Within HSE06 hybrid DFT, the (110) TiRuRhIn surface (F-43m, cubic) (d_slab = 8.8 Å) is found to have a computed band-gap energy of 0.00 eV.

ScNbO4 (scandium orthoniobate) (I41/a, tetragonal) was studied in AK13, where its computed band-gap energy equals 3.69 eV. As measured, ScNbO4 (P2/c) has an optical gap of 4.8 eV (from a fit with excitons, not a Tauc plot, at room temperature, by diffuse reflectance, on a powder).

Within HSE06 hybrid DFT, the (110) Ta4Ru surface (I4/m, tetragonal) (d_slab = 10.2 Å) is found to have a computed band-gap energy of 0.00 eV.

A (110) thin film of Fe2CuAl3 (approximately 8 Å thick) was studied in HSE06 hybrid DFT, where its computed band-gap energy equals 0.00 eV.